Simulation summary

* YRh$_{2}$GaGe (P4/nmm), in the YRh$_{2}$GaSi lattice: MACE-MPA-0 (machine-learned potential) Hill-averaged shear modulus G$_{H}$ 28.34 GPa, Hill-averaged Young's modulus 79.95 GPa, C$_{11}$ 183.4 GPa, C$_{12}$ 111.3 GPa, C$_{13}$ 142.5 GPa, C$_{33}$ 196.6 GPa
* γ′-Ni3Al (Pm-3m): EAM (force field) Hill-averaged shear modulus G$_{H}$ 43.52 GPa, Hill-averaged Young's modulus 115.8 GPa, C$_{11}$ 146.2 GPa, C$_{12}$ 98.27 GPa, C$_{44}$ 64.84 GPa, ν$_{H}$ 0.331; vs measured: shear modulus 77.3 GPa (L1_2), Young's modulus 200 GPa, C11 223 GPa (single crystal, 300 K), C12 149 GPa (L1_2, extrapolated to 0 K), C44 125 GPa (quoted from Yoo), Poisson's ratio 0.3 (L1_2)